Relaxed structures from a DFT study of Er on Hf's site in HfZrO4 (Cmmm)

They can include metastable forms and reference structures, such as a clean host or a free molecule. Learned potentials proposed many of the starting structures, and made any amorphous part.

A periodic cell (ErHf11O48Zr12, charge +1), relaxed in r2SCAN with forces of up to 0.20 eV/Å left:
72
Lattice="6.855 -6.8707 0 -6.855 -6.8707 0 0 0 -9.7154" pbc="T T T"
Hf -3.369 -10.312 -9.709
O -2.08 -6.863 -9.708
O 2.025 -6.888 -9.712
Hf -0.029 -6.775 -9.677
Hf -3.349 -3.466 -9.69
O -1.293 -3.395 -9.697
O 1.393 -10.385 -9.644
Er -0.037 -0.088 -9.636
Zr -0.06 -10.321 -8.071
O -3.375 -8.995 -8.089
O 3.447 -8.997 -8.099
O -0.03 -8.193 -8.122
Zr -3.442 -6.879 -8.094
Zr 3.388 -6.879 -8.103
O -3.381 -4.771 -8.075
O 3.456 -4.747 -8.074
Zr 0.09 -3.442 -8.076
O -0.028 -12.371 -7.996
O -0.004 -5.545 -8.041
O -0.005 -1.375 -7.988
O 1.38 -10.273 -6.492
O -4.784 -6.912 -6.467
Hf -0.038 -6.949 -6.469
O 2.035 -6.919 -6.474
O 4.738 -6.883 -6.475
Hf 6.823 -6.848 -6.484
O -1.313 -3.451 -6.482
Hf -3.37 -3.436 -6.48
Hf -3.385 -10.297 -6.445
O -1.305 -10.269 -6.409
O -2.103 -6.892 -6.447
O 1.39 -3.419 -6.438
O 0.021 -12.397 -4.906
Zr 0.165 -10.317 -4.901
O 3.436 -9.008 -4.856
Zr 3.383 -6.904 -4.868
O -0.007 -5.547 -4.897
O -3.443 -4.764 -4.856
O 3.443 -4.778 -4.859
Zr -0.013 -3.465 -4.879
O -0.027 -1.338 -4.876
O -3.342 -9.018 -4.762
O -0.057 -8.221 -4.78
Zr -3.461 -6.882 -4.845
Hf 6.793 -6.928 -3.359
O 4.714 -6.964 -3.26
O 1.395 -10.233 -3.223
O -4.828 -6.822 -3.207
O -2.099 -6.818 -3.248
Hf -0.033 -6.767 -3.248
O 2.034 -6.847 -3.248
Hf -3.376 -3.457 -3.232
O 1.351 -3.469 -3.245
Hf 3.337 -3.527 -3.212
O -1.322 -3.434 -3.237
O -1.225 -10.785 -3.04
O -0.555 -11.917 -2.298
O -3.347 -9.017 -1.658
O -0.004 -1.282 -1.745
O 3.372 -9.014 -1.591
O -0.05 -8.108 -1.631
Zr -3.426 -6.89 -1.611
Zr 3.385 -6.902 -1.617
O -0.009 -5.487 -1.603
O -3.399 -4.763 -1.611
O 3.376 -4.784 -1.58
Zr 0.014 -3.374 -1.608
Zr 0.23 -10.062 -1.518
O -1.277 -10.304 -0.042
O 4.663 -6.857 -0.012
O -4.72 -6.839 -0.014
O 1.386 -3.375 -0.006

A periodic cell (ErHf11O48Zr12, charge +1), relaxed in r2SCAN with forces of up to 0.30 eV/Å left:
72
Lattice="6.855 -6.8707 0 -6.855 -6.8707 0 0 0 -9.7154" pbc="T T T"
Hf 3.449 -10.274 -9.707
O -4.7 -6.891 -9.702
O 2.043 -6.865 -9.672
O -2.072 -6.845 -9.676
Hf 0.004 -6.844 -9.683
O -1.334 -3.42 -9.708
Zr -0.016 -10.364 -8.114
O -3.399 -8.969 -8.107
O 3.447 -8.959 -8.085
O -0.03 -8.229 -8.13
Zr -3.495 -6.845 -8.116
Zr 3.495 -6.842 -8.111
O -0.002 -5.582 -8.072
O -3.43 -4.74 -8.09
O 3.43 -4.733 -8.099
Zr -0.004 -3.462 -8.088
O 0.001 -12.416 -8.03
O 0.005 -1.396 -7.975
Hf 0.004 -13.733 -6.5
Hf -3.432 -10.283 -6.485
O -1.355 -10.298 -6.477
O 1.337 -10.295 -6.481
Hf 3.423 -10.277 -6.477
Hf 0.054 -6.966 -6.503
O -2.048 -6.875 -6.521
O 2.081 -6.886 -6.504
O 4.765 -6.863 -6.451
O -1.355 -3.486 -6.467
O 1.359 -3.49 -6.48
O -4.746 -6.859 -6.439
Zr -3.261 -6.84 -5
Zr -0.008 -10.376 -4.869
O 3.458 -8.964 -4.852
O -0.071 -8.229 -4.852
Zr 3.358 -6.848 -4.881
O -0.036 -5.611 -4.888
O 3.435 -4.74 -4.869
Zr 0.012 -3.526 -4.879
O 0.045 -1.391 -4.902
O -0.032 -12.467 -4.845
O -3.476 -8.929 -4.824
O -3.467 -4.773 -4.849
Hf 6.614 -7.062 -3.359
O 1.365 -10.247 -3.281
Hf -0.045 -6.88 -3.267
O 2.003 -6.87 -3.273
O -1.345 -3.48 -3.282
O 1.35 -3.492 -3.253
O -1.33 -10.371 -3.198
Hf -3.422 -10.307 -3.237
O -2.173 -6.869 -3.245
O 4.669 -6.806 -3.218
Hf -3.407 -3.427 -3.236
O -5.225 -6.34 -2.635
O 0.504 -12.503 -1.908
O -0.114 -1.428 -1.774
Zr 0.079 -10.197 -1.65
O 3.391 -8.962 -1.627
O -3.439 -8.94 -1.649
O -0.009 -8.191 -1.621
Zr 3.297 -6.853 -1.599
O -0.051 -5.585 -1.632
O -3.339 -4.72 -1.595
O 3.361 -4.742 -1.621
Zr 0.003 -3.474 -1.636
Zr -3.344 -6.823 -1.521
O -1.321 -10.419 -0.087
O 4.679 -6.816 -0.064
Hf -3.425 -10.291 -0.012
O 1.356 -10.327 -0.004
O 1.345 -3.419 -0.01
Er -0.006 -0.14 -0.004

A periodic cell (ErHf23O96Zr24, charge +1), relaxed in r2SCAN:
144
Lattice="-13.71 0 0 -6.855 -6.8707 9.7154 -6.855 6.8707 9.7154" pbc="T T T"
Er -13.743 -0.081 0.116
Zr -10.292 0.001 1.62
Zr -3.454 0.004 1.615
O -15.804 0.001 3.248
O -8.933 -0.019 3.247
Hf -6.867 -0.04 3.233
Hf -13.716 0.022 3.306
O -11.618 -0.027 3.27
O -4.793 -0.019 3.26
O -6.855 1.329 4.825
Zr -6.858 3.419 4.844
O -10.157 -2.16 4.936
O -17.113 -2.109 4.851
O -13.711 -1.336 4.904
O -6.9 -1.347 4.915
Zr -17.133 0.008 4.854
Zr -10.267 -0.02 4.864
O -13.708 1.336 4.911
O -17.131 2.123 4.859
O -10.27 2.095 4.856
Zr -13.692 3.444 4.884
O -12.353 -3.468 6.481
Hf -10.373 -3.522 6.498
Hf -17.091 -3.421 6.478
O -15.034 -3.431 6.493
O -5.471 -3.353 6.477
O -15.796 -0.009 6.49
Hf -13.708 -0.006 6.497
O -11.619 -0.029 6.484
O -8.923 0.041 6.488
O -4.783 0.014 6.478
Hf -6.855 0.101 6.464
Hf -17.136 3.442 6.48
O -15.056 3.449 6.486
O -12.352 3.437 6.489
Hf -10.274 3.41 6.477
O -8.194 3.443 6.462
O -5.512 3.446 6.461
O -8.076 -3.919 6.647
O -7.412 -5.042 7.398
O -6.864 5.628 7.963
O -13.722 -5.547 8.101
O -10.321 -4.787 8.117
O -17.122 -4.743 8.09
Zr -13.691 -3.45 8.12
O -17.18 -2.115 8.125
O -10.19 -2.15 8.059
O -13.703 -1.343 8.096
O -6.882 -1.237 8.088
Zr -17.141 0.012 8.096
Zr -10.274 -0.015 8.095
O -13.706 1.326 8.1
O -6.85 1.39 8.102
O -17.147 2.123 8.105
O -10.265 2.1 8.105
Zr -13.7 3.443 8.089
Zr -6.855 3.522 8.082
O -10.287 4.737 8.092
O -17.148 4.769 8.094
O -13.723 5.548 8.091
Zr -6.637 -3.195 8.197
O -18.43 -6.8 9.705
O -9.039 -6.838 9.705
Hf -17.066 -3.455 9.735
O -15.023 -3.454 9.721
O -12.324 -3.435 9.713
Hf -10.225 -3.45 9.716
O -8.127 -3.448 9.681
O -18.5 0.017 9.711
O -15.795 -0.007 9.708
Hf -13.708 -0.012 9.687
O -11.622 -0.023 9.707
O -8.931 0.017 9.715
Hf -20.574 0.101 9.749
Hf -17.133 3.447 9.719
O -15.056 3.448 9.707
O -12.357 3.441 9.718
Hf -10.268 3.432 9.717
O -19.216 3.507 9.71
O -8.175 3.507 9.723
O -11.664 6.846 9.719
O -15.79 6.866 9.718
Hf -13.724 6.866 9.713
O -19.175 -3.52 9.771
O -10.26 -4.748 11.348
Zr -13.667 -3.455 11.344
O -17.13 -2.12 11.328
O -10.243 -2.116 11.323
O -20.577 -1.304 11.308
O -13.71 -1.339 11.297
Zr -17.144 -0.005 11.327
Zr -10.281 -0.003 11.334
O -13.716 1.327 11.294
O -17.128 2.121 11.339
O -10.261 2.113 11.333
Zr -13.726 3.437 11.299
Zr -20.518 3.452 11.348
O -17.124 4.755 11.35
O -10.269 4.759 11.336
O -13.721 5.534 11.333
O -13.706 -5.563 11.352
O -17.106 -4.764 11.353
Zr -20.598 -3.449 11.394
O -20.568 1.348 11.363
O -20.578 -5.501 11.484
O -20.56 5.512 11.488
O -15.042 -3.431 12.941
O -18.507 -0.013 12.928
O -15.809 -0.009 12.941
Hf -13.729 0.004 12.871
O -11.641 -0.009 12.929
O -12.331 3.446 12.925
Hf -10.227 3.445 12.943
O -21.912 -3.393 12.993
O -19.213 -3.409 12.97
Hf -17.133 -3.441 12.958
O -12.351 -3.427 12.957
Hf -10.277 -3.418 12.964
O -22.665 0.007 12.969
Hf -20.586 -0.023 12.964
O -21.888 3.416 12.96
O -19.184 3.439 12.988
Hf -17.095 3.432 12.97
O -15.012 3.438 12.975
O -13.726 -1.324 14.502
O -13.688 1.332 14.464
Zr -13.564 3.421 14.501
O -17.148 -2.135 14.574
O -10.31 -2.095 14.586
O -20.568 -1.32 14.582
Zr -17.185 -0.033 14.56
Zr -10.325 0.016 14.577
O -20.573 1.324 14.569
O -17.125 2.09 14.571
O -10.3 2.132 14.573
Zr -20.572 3.43 14.564
Hf -13.773 -0.053 16.034
O -15.844 -0.08 16.148
O -22.672 0.01 16.172
Hf -20.594 0.006 16.193
O -18.518 0.011 16.178
O -11.689 0.087 16.21
Zr -23.999 0.006 17.817
Zr -17.171 -0.036 17.809

A periodic cell (ErHf11O48Zr12, charge +1), relaxed in HSE06 with forces of up to 0.36 eV/Å left:
72
Lattice="6.855 -6.8707 0 -6.855 -6.8707 0 0 0 -9.7154" pbc="T T T"
O 1.379 -10.38 -9.658
Hf -3.37 -10.313 -9.708
O -2.085 -6.863 -9.709
O 2.033 -6.888 -9.709
Hf -0.028 -6.776 -9.674
Hf -3.349 -3.463 -9.693
O -1.284 -3.393 -9.702
Er -0.036 -0.083 -9.652
Zr -0.052 -10.317 -8.067
O -3.378 -8.99 -8.088
O 3.446 -8.989 -8.098
O -0.025 -8.198 -8.115
Zr -3.435 -6.88 -8.095
Zr 3.385 -6.876 -8.102
O -3.382 -4.775 -8.077
O 3.452 -4.753 -8.074
Zr 0.084 -3.439 -8.077
O -0.023 -12.355 -7.99
O -0.003 -5.536 -8.044
O -0.001 -1.383 -7.988
O 1.367 -10.271 -6.478
O -4.767 -6.908 -6.471
Hf -0.035 -6.945 -6.466
O 2.05 -6.914 -6.469
O 4.729 -6.881 -6.479
Hf 6.828 -6.848 -6.49
O -1.303 -3.453 -6.478
Hf -3.371 -3.436 -6.479
Hf -3.383 -10.299 -6.445
O -1.29 -10.27 -6.409
O -2.112 -6.89 -6.446
O 1.375 -3.428 -6.44
O 0.029 -12.397 -4.907
Zr 0.165 -10.324 -4.898
O 3.438 -9 -4.858
Zr 3.391 -6.903 -4.867
O -0.009 -5.54 -4.89
O -3.445 -4.77 -4.856
O 3.448 -4.783 -4.852
Zr -0.013 -3.465 -4.88
O -0.024 -1.344 -4.878
O -3.35 -9.01 -4.767
O -0.056 -8.234 -4.784
Zr -3.461 -6.88 -4.845
Hf -0.061 -0.062 -3.366
O 4.706 -6.958 -3.255
Hf -0.03 -6.775 -3.251
O 2.046 -6.849 -3.253
O 1.38 -10.233 -3.221
O -4.816 -6.823 -3.205
O -2.108 -6.825 -3.249
Hf -3.379 -3.455 -3.231
O 1.337 -3.469 -3.247
Hf 3.323 -3.522 -3.212
O -1.312 -3.441 -3.239
O -1.206 -10.794 -3.03
O -0.565 -11.897 -2.284
O -0.002 -1.301 -1.763
O -3.352 -9.011 -1.657
O 3.37 -9.004 -1.593
O -0.046 -8.12 -1.628
Zr -3.42 -6.888 -1.611
Zr 3.376 -6.899 -1.617
O -0.01 -5.487 -1.606
O -3.401 -4.769 -1.611
O 3.365 -4.787 -1.586
Zr 0.012 -3.384 -1.608
Zr 0.221 -10.06 -1.517
O -1.265 -10.304 -0.029
O 4.639 -6.853 -0.015
O -4.695 -6.838 -0.016
O 1.37 -3.376 -0.005

A periodic cell (ErHf11O48Zr12, charge +1), relaxed in DD-RSH-CAM with forces of up to 0.27 eV/Å left:
72
Lattice="6.855 -6.8707 0 -6.855 -6.8707 0 0 0 -9.7154" pbc="T T T"
O 1.373 -10.37 -9.663
Hf -3.377 -10.311 -9.709
O -2.087 -6.863 -9.709
O 2.042 -6.884 -9.709
Hf -0.024 -6.779 -9.676
Hf -3.354 -3.459 -9.69
O -1.284 -3.392 -9.7
Er -0.032 -0.104 -9.64
Zr -0.052 -10.32 -8.068
O -3.387 -8.992 -8.087
O 3.444 -8.989 -8.093
O -0.021 -8.195 -8.111
Zr -3.432 -6.881 -8.092
Zr 3.39 -6.875 -8.101
O -3.387 -4.773 -8.079
O 3.447 -4.75 -8.078
Zr 0.083 -3.444 -8.072
O -0.018 -12.358 -7.995
O -0.003 -5.542 -8.048
O 0.001 -1.391 -7.978
Hf -0.021 -13.716 -6.495
O 1.363 -10.277 -6.475
O -4.76 -6.903 -6.471
Hf -0.03 -6.941 -6.465
O 2.058 -6.907 -6.469
O 4.729 -6.876 -6.479
O -1.302 -3.459 -6.476
Hf -3.372 -3.438 -6.48
Hf -3.387 -10.3 -6.446
O -1.289 -10.275 -6.415
O -2.112 -6.891 -6.445
O 1.367 -3.438 -6.439
O 0.035 -12.402 -4.908
Zr 0.163 -10.323 -4.899
O 3.442 -9 -4.861
Zr 3.395 -6.902 -4.868
O -0.011 -5.542 -4.886
O -3.446 -4.767 -4.855
Zr -0.019 -3.468 -4.883
O -0.026 -1.339 -4.877
O -3.368 -9.012 -4.773
O -0.047 -8.228 -4.788
Zr -3.459 -6.878 -4.846
O 3.444 -4.779 -4.849
Hf -0.06 -0.066 -3.364
O 4.705 -6.95 -3.256
Hf -0.025 -6.777 -3.253
O 2.055 -6.849 -3.252
O 1.376 -10.227 -3.223
O -4.808 -6.824 -3.205
O -2.109 -6.834 -3.249
Hf -3.382 -3.451 -3.233
O 1.327 -3.469 -3.246
Hf 3.312 -3.519 -3.211
O -1.31 -3.442 -3.241
O -1.197 -10.796 -3.036
O -0.564 -11.883 -2.3
O -0.004 -1.301 -1.758
O -3.359 -9.011 -1.654
O 3.384 -9.004 -1.594
O -0.038 -8.116 -1.629
Zr -3.419 -6.885 -1.612
Zr 3.38 -6.897 -1.614
O -0.009 -5.489 -1.608
O -3.4 -4.764 -1.609
O 3.367 -4.785 -1.587
Zr 0.003 -3.389 -1.608
Zr 0.21 -10.061 -1.52
O -1.267 -10.298 -0.021
O 4.641 -6.856 -0.013
O -4.687 -6.847 -0.013
O 1.358 -3.378 -0.004
